Simulation summary

1. AlCTiW (space group P6_3mc): MACE-MPA-0 (machine-learned potential) shear modulus (VRH average) 120.0 GPa, polycrystalline Young's modulus (Hill) 303.1 GPa, stiffness matrix element C11 373.3 GPa, stiffness matrix element C12 159.4 GPa, stiffness matrix element C13 127.3 GPa, stiffness matrix element C33 347.0 GPa
2. rock-salt ClRb: PBEsol shear modulus (VRH average) 8.44 GPa, polycrystalline Young's modulus (Hill) 21.67 GPa, stiffness matrix element C11 39.37 GPa, stiffness matrix element C12 5.39 GPa, stiffness matrix element C44 5.07 GPa [expt.: shear modulus 7.69 GPa (rock salt, 300 K, Hill average of single-crystal elastic constants, resonance), Young's modulus 19.73 GPa (NaCl structure, polycrystal, 298 K, Voigt-Reuss-Hill average of single-crystal constants, from single-crystal elastic constants), C11 36.4 GPa (rocksalt), C12 6.12 GPa (cubic, single crystal, 300 K), C44 4.68 GPa (cubic, single crystal, 300 K)]
3. AlAs3B2 (space group I-4m2): PBE shear modulus (VRH average) 75.43 GPa, polycrystalline Young's modulus (Hill) 180.4 GPa, stiffness matrix element C11 208.4 GPa, stiffness matrix element C12 22.82 GPa, stiffness matrix element C13 56.54 GPa
4. TaP (space group I41md), at 2 GPa: PET-OMAD-S (machine-learned potential) shear modulus (VRH average) 111.0 GPa, polycrystalline Young's modulus (Hill) 283.2 GPa, stiffness matrix element C11 348.9 GPa, stiffness matrix element C12 177.2 GPa, stiffness matrix element C13 145.2 GPa, stiffness matrix element C33 280.8 GPa
5. Au2Bi (space group Fd-3m), under an applied pressure of 4 GPa: PET-OMAD-S (machine-learned potential) shear modulus (VRH average) 30.77 GPa, polycrystalline Young's modulus (Hill) 86.09 GPa, stiffness matrix element C11 174.8 GPa, stiffness matrix element C12 125.6 GPa, stiffness matrix element C44 35.73 GPa, Voigt-Reuss-Hill Poisson ratio ν_VRH 0.399
6. In4N3Sb (space group P-43m): PET-OMAD-S (machine-learned potential) shear modulus (VRH average) 30.97 GPa, polycrystalline Young's modulus (Hill) 83.65 GPa, frequency of the highest optical mode at Γ in the computed cell 448.5 1/cm, energy relative to the composition-weighted average of InSb and InN in their F-43m forms 294.2 meV/atom, Voigt-Reuss-Hill Poisson ratio ν_VRH 0.351, Vickers hardness (empirical model) 4.676 GPa
7. Al3GaN4 (space group P-4m2): PBEsol shear modulus (VRH average) 115.6 GPa, polycrystalline Young's modulus (Hill) 290.3 GPa, stiffness matrix element C11 393.2 GPa, stiffness matrix element C12 47.31 GPa, stiffness matrix element C13 155.9 GPa
8. half-Heusler AsCoTi: LDA shear modulus (VRH average) 101.7 GPa, polycrystalline Young's modulus (Hill) 259.6 GPa, stiffness matrix element C11 324.1 GPa, stiffness matrix element C12 128.7 GPa, stiffness matrix element C44 104.4 GPa
9. Ni3PdSb4Sc4 (space group P-43m): PET-OMAD-S (machine-learned potential) shear modulus (VRH average) 57.01 GPa, polycrystalline Young's modulus (Hill) 144.8 GPa, frequency of the highest optical mode at Γ in the computed cell 256.9 1/cm, energy relative to the composition-weighted average of ScNiSb and ScPdSb in their F-43m forms 6.615 meV/atom, Voigt-Reuss-Hill Poisson ratio ν_VRH 0.270, polycrystalline longitudinal sound velocity 5.110 km/s
10. F2Hg (space group Fm-3m): PBEsol shear modulus (VRH average) 16.16 GPa, polycrystalline Young's modulus (Hill) 46.05 GPa, stiffness matrix element C11 152.5 GPa, stiffness matrix element C12 77.44 GPa, stiffness matrix element C44 8.44 GPa
11. rock-salt CdS (space group Fm-3m): PBEsol shear modulus (VRH average) 37.96 GPa, polycrystalline Young's modulus (Hill) 98.98 GPa, stiffness matrix element C11 143.8 GPa, stiffness matrix element C12 54.19 GPa, stiffness matrix element C44 33.96 GPa, Voigt-Reuss-Hill Poisson ratio ν_VRH 0.304 [expt.: CdS (P63mc): shear modulus 15 GPa, Young's modulus 41 GPa (polycrystal, 298 K); CdS (hexagonal, P63mc): Poisson's ratio 0.38 (polycrystal, 293 K)]
12. rock-salt MgS (space group Fm-3m): PBEsol shear modulus (VRH average) 55.17 GPa, polycrystalline Young's modulus (Hill) 134.3 GPa, stiffness matrix element C11 154.3 GPa, stiffness matrix element C12 41.43 GPa, stiffness matrix element C44 54.33 GPa, Voigt-Reuss-Hill Poisson ratio ν_VRH 0.217
13. CdKSb (space group P4/nmm): PET-OMAD-S (machine-learned potential) shear modulus (VRH average) 12.80 GPa, polycrystalline Young's modulus (Hill) 32.35 GPa, stiffness matrix element C11 49.38 GPa, stiffness matrix element C12 10.37 GPa, stiffness matrix element C13 13.34 GPa, stiffness matrix element C33 34.38 GPa
14. Ba2MgS6W (space group Fm-3m): PET-MAD-S 1.6 (machine-learned potential) shear modulus (VRH average) 33.67 GPa, polycrystalline Young's modulus (Hill) 86.42 GPa, stiffness matrix element C11 116.9 GPa, stiffness matrix element C12 41.30 GPa, stiffness matrix element C44 31.17 GPa, Voigt-Reuss-Hill Poisson ratio ν_VRH 0.283
15. B1 OZn: PBE shear modulus (VRH average) 61.82 GPa, polycrystalline Young's modulus (Hill) 165.2 GPa, stiffness matrix element C11 221.5 GPa, stiffness matrix element C12 140.8 GPa, stiffness matrix element C44 82.31 GPa [expt.: OZn (P63mc): Young's modulus 125 GPa (polycrystal, 298 K); OZn (hexagonal, P63mc): shear modulus 45 GPa (293 K, polycrystal average from single-crystal data)]
16. CGe3 (space group P-4m2): PET-OMAD-S (machine-learned potential) shear modulus (VRH average) 57.44 GPa, polycrystalline Young's modulus (Hill) 145.3 GPa, stiffness matrix element C11 168.7 GPa, stiffness matrix element C12 61.84 GPa, stiffness matrix element C13 74.49 GPa, stiffness matrix element C33 170.8 GPa
17. B4NP3 (space group P-43m): PET-OMat-S (machine-learned potential) shear modulus (VRH average) 176.5 GPa, polycrystalline Young's modulus (Hill) 397.2 GPa, frequency of the highest optical mode at Γ in the computed cell 861.2 1/cm, energy relative to the composition-weighted average of BP and BN in their F-43m forms 347.2 meV/atom, Voigt-Reuss-Hill Poisson ratio ν_VRH 0.126, Vickers hardness (empirical model) 26.65 GPa
18. zinc-blende SZn: MACE-MPA-0 (machine-learned potential) shear modulus (VRH average) 30.99 GPa, polycrystalline Young's modulus (Hill) 81.15 GPa, stiffness matrix element C11 93.14 GPa, stiffness matrix element C12 59.77 GPa, stiffness matrix element C44 46.86 GPa, Voigt-Reuss-Hill Poisson ratio ν_VRH 0.309 [expt.: shear modulus 32.3 GPa (sphalerite, isotropic polycrystalline average), Young's modulus 75 GPa (zincblende), C11 107.9 GPa (cubic, single crystal, 298 K), C12 65.3 GPa (zincblende, 300 K), C44 46.13 GPa (β, single crystal), Poisson's ratio 0.29 (sphalerite, CVD material)]
19. C2HfSi (space group P3m1), uniaxial strain ∥ [1-100]: -2.4%: PBEsol shear modulus (VRH average) 57.52 GPa, polycrystalline Young's modulus (Hill) 155.7 GPa, energy relative to the unstrained structure 5.156 meV/atom, uniaxial stress σ (positive in tension) -5.075 GPa, Voigt-Reuss-Hill Poisson ratio ν_VRH 0.353
20. rhombohedral GeTe: PBEsol shear modulus (VRH average) 33.51 GPa, polycrystalline Young's modulus (Hill) 80.26 GPa, stiffness matrix element C11 106.8 GPa, stiffness matrix element C12 18.85 GPa, stiffness matrix element C13 25.96 GPa [expt.: shear modulus 23.4 GPa (ultrasonic pulse-echo time of flight), Young's modulus 50.9 GPa (resonant ultrasound spectroscopy at room temperature)]
21. chalcopyrite As2GaIn: PBEsol shear modulus (VRH average) 33.18 GPa, polycrystalline Young's modulus (Hill) 84.50 GPa, stiffness matrix element C11 92.76 GPa, stiffness matrix element C12 47.12 GPa, stiffness matrix element C13 47.32 GPa, stiffness matrix element C33 90.41 GPa
22. BaLi (space group Pm-3m): PET-OMAD-S (machine-learned potential) shear modulus (VRH average) 6.31 GPa, polycrystalline Young's modulus (Hill) 15.53 GPa, frequency of the highest optical mode at Γ in the computed cell 216.5 1/cm, alloy formation energy referenced to the Im-3m phases of barium and lithium 40.30 meV/atom, Voigt-Reuss-Hill Poisson ratio ν_VRH 0.232, polycrystalline longitudinal sound velocity 2.472 km/s
23. rock-salt BrNa (space group Fm-3m): PET-OMAD-S (machine-learned potential) shear modulus (VRH average) 12.31 GPa, polycrystalline Young's modulus (Hill) 30.83 GPa, stiffness matrix element C11 44.68 GPa, stiffness matrix element C12 8.74 GPa, stiffness matrix element C44 9.52 GPa, frequency of the highest optical mode at Γ in the computed cell 149.8 1/cm [expt.: shear modulus 11.6 GPa, Young's modulus 30 GPa (polycrystal, 298 K), C11 40.37 GPa (single crystal, 298 K), C12 9.7 GPa (rock-salt, single crystal, 293 K), C44 9.98 GPa (cubic, single crystal, 300 K)]
24. AlAs3Ga2 (space group P3m1): PET-OMAD-S (machine-learned potential) shear modulus (VRH average) 36.95 GPa, polycrystalline Young's modulus (Hill) 93.17 GPa, Voigt-Reuss-Hill Poisson ratio ν_VRH 0.261, Vickers hardness (empirical model) 5.580 GPa, polycrystalline longitudinal sound velocity 4.902 km/s, polycrystalline transverse sound velocity 2.789 km/s
25. CCaN2 (space group R-3m), under biaxial strain of -0.75% in the (0001) plane: PBEsol shear modulus (VRH average) 19.36 GPa, polycrystalline Young's modulus (Hill) 53.65 GPa, stiffness matrix element C11 106.0 GPa, stiffness matrix element C12 41.30 GPa, stiffness matrix element C13 59.52 GPa
26. MoRuTaW (space group F-43m): MACE-MPA-0 (machine-learned potential) shear modulus (VRH average) 94.54 GPa, polycrystalline Young's modulus (Hill) 256.1 GPa, stiffness matrix element C11 416.8 GPa, stiffness matrix element C12 232.2 GPa, stiffness matrix element C44 96.05 GPa, Voigt-Reuss-Hill Poisson ratio ν_VRH 0.355
27. rock-salt MgSe: PET-OMAD-S (machine-learned potential) shear modulus (VRH average) 42.31 GPa, polycrystalline Young's modulus (Hill) 103.8 GPa, stiffness matrix element C11 124.7 GPa, stiffness matrix element C12 32.37 GPa, stiffness matrix element C44 39.93 GPa, frequency of the highest optical mode at Γ in the computed cell 220.8 1/cm
28. ScAlN2 (space group P4/nmm): PBEsol shear modulus (VRH average) 173.3 GPa, polycrystalline Young's modulus (Hill) 413.1 GPa, stiffness matrix element C11 453.6 GPa, stiffness matrix element C12 57.96 GPa, stiffness matrix element C13 139.9 GPa
29. CsNaF2 (space group P4/mmm): PBEsol shear modulus (VRH average) 13.93 GPa, polycrystalline Young's modulus (Hill) 36.21 GPa, frequency of the highest optical mode at Γ in the computed cell 253.1 1/cm, Voigt-Reuss-Hill Poisson ratio ν_VRH 0.300, polycrystalline longitudinal sound velocity 3.620 km/s, polycrystalline transverse sound velocity 1.934 km/s
30. Heusler InMgNi2 (space group Fm-3m): PET-OMAD-S (machine-learned potential) shear modulus (VRH average) 33.84 GPa, polycrystalline Young's modulus (Hill) 92.41 GPa, stiffness matrix element C11 123.4 GPa, stiffness matrix element C12 109.9 GPa, stiffness matrix element C44 83.32 GPa, Voigt-Reuss-Hill Poisson ratio ν_VRH 0.365
31. chalcopyrite AlCuS2, at the lattice parameters of CuGaS2: PBEsol shear modulus (VRH average) 36.17 GPa, polycrystalline Young's modulus (Hill) 95.29 GPa, stiffness matrix element C11 116.8 GPa, stiffness matrix element C12 70.37 GPa, stiffness matrix element C13 72.69 GPa
32. zinc-blende AlP, under biaxial strain of -4.5% in the (001) plane: PBEsol shear modulus (VRH average) 42.90 GPa, polycrystalline Young's modulus (Hill) 113.2 GPa, energy relative to the unstrained structure 35.92 meV/atom, mean in-plane stress σ_∥ (positive = tensile) -6.560 GPa, Voigt-Reuss-Hill Poisson ratio ν_VRH 0.319